Benchmark for CsBeAsO4 (Pna21)

Volume: calculated: r2SCAN0 15.13 Å³/atom; DFT (r2SCAN) 15.36 Å³/atom | lab: 15.20 Å³/atom (293 K, diffraction)